2H-WSe2 (P63/mmc), +1% biaxial strain in the (0001) plane | DFT-LDA (remark: without LO-TO splitting) | highest zone-center phonon: 307 cm⁻¹; vs expt.: unstrained WSe2 (P63/mmc): highest zone-centre phonon = 310 cm⁻¹ (resonant Raman scattering)